Simulation summary

Q: What does HSE06-D3(BJ)//r2SCAN+rVV10 with a ωB97M-V cluster correction give for the etch step (*Si)GeHF2 + HF(g) → *SiH + GeHF3(g) (HF breaking the last Ge-Si back bond) on H-Si(111) surface with each top Si atom singly terminated (supercell cross-section 1.15 nm²) (remark: r2SCAN+rVV10 missed its lab check on barriers)?
A: The barrier height ΔE‡ above the adsorbed pre-reaction complex is 2.11 eV, the ΔETS vs. isolated reactants is 1.78 eV and the ΔE‡_rev (adsorbed products → TS) is 2.02 eV.

Q: What does harmonic transition-state theory on optB88-vdW//rev-vdW-DF2 give for the transfer of one hydrogen atom from adsorbed Mo(NH3) to the Mo/N-terminated β-Mo2N(001) surface to leave adsorbed Mo(NH2) (remark: the same calculation in rev-vdW-DF2 missed its lab check on barriers; the barrier may be too low, as DFT didn't follow the whole path)?
A: The log10 k_fwd (s⁻¹) at 200 °C is 5.2, the log10 k_fwd (s⁻¹) at 300 °C is 6.4, the log10 k_fwd (s⁻¹) at 400 °C is 7.2 and the log10 of the reverse rate coefficient in s⁻¹ per surface site at 300 °C, for unit coverages of the reacting species is 2.1.

Task: estimate the DD-RSH-CAM result for a C dopant on an O site in cubic Dy2O3 (remark: a further charge may be stable).
Answer: maximum stable charge state 4 e and lowest stable net charge -2 e

Q: What does r2SCAN-D4//ωB97X-D3(BJ) give for the dissociative (e,2e) ionization of gas-phase GeF(OH)3 to OH⁺ and neutral GeF(OH)2 (remark: not checked against measurements)?
A: The 0 K thermochemical threshold energy is 17.21 eV.

Task: estimate the ωB97X-D3(BJ) result for gaseous FeI(CO)3 (name: tricarbonyliodoiron) (remark: a ground state's spin is unsure).
Answer: net Hirshfeld charge on the Fe atom 0.06 e, net Hirshfeld charge on the I atom -0.20 e, minimum Hirshfeld fragment charge of one carbonyl ligand 0.01 e, most positive stockholder (Hirshfeld) charge on a single carbon monoxide ligand 0.07 e, Hirshfeld spin density on Fe 1.12 and Hirshfeld spin density on I -0.02

Q: What does r2SCAN+rVV10//rev-vdW-DF2 give for cyclo[C(C(CH)(CH3))CCHC(CH3)(O)CHCH]* + O* → cyclo[C(C(C)(CH3))CCHC(CH3)(O)CHCH]* + OH* on Ru(10-11) (remark: not checked against measurements)?
A: The ΔE of reaction with adsorbates at infinite separation is 0.31 eV.

Q: What does r2SCAN+rVV10 give for a free-standing (100) film of 6 cation layers cut from polar orthorhombic (Pca21) HfO2 (polar axis c, at +1.5% biaxial strain, bare) (remark: not checked against measurements; it may have no barrier to the lower form; only metastable)?
A: The average surface M–O_2c bond length is 2.02 Å, the average Bader charge of 2-fold coordinated surface O is -1.27 e, the average surface M–O_3c bond length is 2.09 Å, the average Bader charge of 3-fold coordinated surface O is -1.31 e, the average surface M–O_4c bond length is 2.24 Å and the average Bader charge of 4-fold coordinated surface O is -1.34 e.

Task: estimate the RPBE//rev-vdW-DF2 result for Ti(N(CH3)2)2Cl2 adsorbed on Al-terminated Al3Ti(110) (remark: the same calculation in rev-vdW-DF2 missed its lab check).
Answer: adsorption energy, with more negative values meaning stronger binding -0.17 eV and reaction energy of formation from solid titanium and the gases CH4, NH3, HCl and H2 0.87 eV

Task: estimate the ωB97X-D3(BJ) result for gaseous ScCl3(NCMe)⁺ (doublet, cation of: (acetonitrile)trichloroscandium).
Answer: zero-point energy correction 1.385 eV

Task: estimate the HSE06 on r2SCAN geometries result for an In atom (neighbours O at 2.11, 2.12, 2.22, 2.35 and 2.37 Å; H at 1.94 Å; nearest metal In at 3.29 Å; 1.94 Å from the defect) at an O vacancy holding one H (charge +1; as H on metal; the missing O was bonded to 3 In; nearest metals In at 1.9 Å, In at 2.2 Å, In at 2.8 Å, In at 3.3 Å and In at 3.6 Å) in a-InGaZnO (In:Ga:Zn = 10:1:1) (remark: such values missed their lab check, which had only other elements; a learned potential made the glass).
Answer: indium-115 quadrupolar coupling C_Q -115 MHz and electric field gradient asymmetry parameter 0.62

Task: estimate the LDA on rescaled PBEsol geometries result for a NiAl(320) slab (Pm-3m, no. 221) (miscut from (110), not reconstructed, second most favorable edge in PBEsol at the middle of the chemical potential range, most undercoordinated atom Ni with 8 neighbors, 0.5 Al atoms per period short of the bulk-plus-terrace count) (remark: not checked against measurements).
Answer: workfunction 4.89 eV
Experimentally, NiAl (CsCl structure (B2), Pm-3m) has a work function of 4.81 eV ((110) face, photoemission low-energy cutoff).

Task: estimate the r2SCAN-D4//ωB97X-D3(BJ) result for the gas-phase electron-impact dissociative ionization e + TaOI → TaI⁺ + O + 2e (remark: not checked against measurements; a ground state's spin is unsure).
Answer: 0 K thermochemical threshold energy 15.37 eV

Task: estimate the rev-vdW-DF2 result for the reaction Sc(MeCp)3(g) + 3/2 [AlI3]2(g) + 3 H2(g) → Al3Sc(s) + 3 cyclo[C(CH2)CHCHCHCH](g) + 9 HI(g) (remark: this method missed its lab check, putting depositions too far uphill).
Answer: ΔEel for the reaction 15.06 eV, Gibbs free energy change at 200 °C for gaseous reactants and products each at 1 bar 9.69 eV, Gibbs free energy change at 300 °C for gaseous reactants and products each at 1 bar 8.74 eV and Gibbs free energy change at 400 °C for gaseous reactants and products each at 1 bar 7.80 eV

Q: What does scalar-relativistic MP2 give for an isolated pair of neutral Be and Br atoms (lowest electronic state found, relative to the separate atoms) (remark: not checked against measurements)?
A: The pair potential V(r) at r = 0.8 Å is 76.87 eV, the pair potential V(r) at r = 0.9 Å is 50.68 eV, the pair potential V(r) at r = 1 Å is 32.81 eV, the pair potential V(r) at r = 1.1 Å is 20.30 eV, the pair potential V(r) at r = 1.2 Å is 11.65 eV and the pair potential V(r) at r = 1.3 Å is 5.801 eV.

Q: What does PBEsol ΔSCF on r2SCAN+rVV10 geometries give for a C atom (in CH3; bonded to 3 H, and to 3 Cu of the surface) of the adsorbed product of the step SiMe3* → SiMe2* + Me* (earlier: SiMe3(NMe2) dissociates at its bond to NMe2) on clean (111) surface of copper (at a coverage of 1.14/nm²) (remark: its lab check passed, but had no case like this; the product may have lower forms)?
A: The binding energy of the C 1s photoemission line (zero at the Fermi level, calibrated using one measured line) is 283.87 eV.

Q: What does PBE0-D3(BJ)//ωB97X-D3(BJ) give for the process e⁻ + As(SH)3 → As(SH)2 + SH⁻ (dissociative attachment, gas phase) (remark: not checked against measurements)?
A: The 0 K thermochemical threshold energy is 0.26 eV.

Q: What does LAK on r2SCAN geometries give for a Zn atom (bonded to 4 O; to 5 O without the defect; 2.04 Å from the defect) at an O vacancy (charge 0; the missing O was bonded to 1 Ga and 3 Zn; nearest metals Ga at 1.4 Å, Zn at 1.7 Å, Zn at 2.0 Å, Zn at 2.2 Å and In at 2.9 Å) in a-InGaZnO (In:Ga:Zn = 1:1:2) (remark: such values missed their lab check; a learned potential made the glass)?
A: The ⁶⁷Zn NMR quadrupolar coupling parameter C_Q is -28.3 MHz.

Task: estimate the PBE0-D3(BJ)/SMD//B3LYP-D4 result for the aqueous cleavage of the Hf-O bond of Hf(OH)3-OAl(OH)2(H2O) (a cluster model of doped or mixed HfO2) by HF2⁻ (+3 explicit H₂O, c(etchant) = 1 mol/L, metal first coordinates the entering group, alternative to the most favorable path found) (remark: this method missed its lab check; the metal has fewer neighbors than in many solids, so may react far more easily than its film; the metal may hold too few waters; ωB97M-V's barriers on metals are below measured ones; forms with a further bridge, which can be much lower, were left out).
Answer: effective activation Gibbs energy at 25 °C (maximum rise above the lowest preceding minimum, reactants included) 57.5 kJ/mol

Task: estimate the r2SCAN-D4//PBE0-D3(BJ) result for the gas-phase reaction As(OEt)3 + H2O → As(OH)(OEt)2 + EtOH (remark: not checked against measurements).
Answer: molar enthalpy of reaction, Δ_rH_m, at 298 K 1.6 kJ/mol

Q: What does r2SCAN meta-GGA give for BN (F-43m, no. 216) (tensile axis ∥ [100], all other σij = 0) (remark: past the first instability in r2SCAN)?
A: The deformation energy ΔE at 42.5% strain in tension is 1913.6 meV atom⁻¹, the deformation energy ΔE at 45% strain in tension is 2093.0 meV atom⁻¹, the deformation energy ΔE at 47.5% strain in tension is 2273.4 meV atom⁻¹, the deformation energy ΔE at 50% strain in tension is 2453.9 meV atom⁻¹ and the deformation energy ΔE at 52.5% strain in tension is 2632.9 meV atom⁻¹.

Q: What does r2SCAN+rVV10 give for the reaction Si-O + H2S → Si-SH + H-O of one molecule with one Si-O bond in organosilica glass (SiCOH) with Si:CH3 = 3:2 (model composition Si27C18O45H54) (at the saddle point, for one site chosen for a low-lying TS (bond length 1.63 Å, attacked Si neighbors: 4 O, leaving O neighbors: 2 Si, Si–O–Si angle: 126°)) (remark: the glass is a bond-switching model)?
A: The Bader atomic charge Q of the attacked silicon centre is 3.14 e, the q_Bader(leaving O) is -1.54 e, the net Bader charge on the reacting molecule's S is -0.49 e and the Bader charge on the transferred H atom is 0.53 e.

Q: What does ωB97M-V//r2SCAN+rVV10 give for the reaction BuNH2* → BuNH2 at a full inhibitor layer of butylamine (bound by BuNH2 + OH* → C4H10N* + H2O; 3.6 per nm²) on OH-terminated amorphous Al2O3 (7.2 OH nm⁻²) (simulation cell cross-section 1.11 nm²) (remark: r2SCAN+rVV10 missed its lab check on layers' densities and losses; one patch of a glass that a learned potential made; the gaseous product is hardly bound there; the slab has a lower form)?
A: The energy change of reaction, with the products still adsorbed is 1.06 eV.

Task: estimate the r2SCAN meta-GGA result for an H atom (of a hydroxyl; nearest O at 0.999 and 1.73 Å; its O has Ga at 1.91 Å (which has 4 O), Ga at 1.97 Å (5 O)) at interstitial H (charge +1; as a hydroxyl; nearest metals Ga at 2.3 Å, Ga at 2.4 Å, Ga at 2.5 Å, In at 3.1 Å and In at 3.2 Å) in amorphous ternary oxide containing indium and gallium in a mole ratio of 1 to 5 (remark: such values missed their lab check, which had only other elements; a learned potential made the glass).
Answer: ²H QCC (C_Q) 0.197 MHz and electric field gradient asymmetry parameter 0.07

Q: What does RPBE give for C at the Σ5 (001) twist grain boundary in bcc Mo (one solute atom per 0.99 nm²) (remark: the same calculation in r2SCAN missed its lab check)?
A: The energy change on moving the solute from an interstitial site in bulk Mo to the most stable segregation site is -2.69 eV.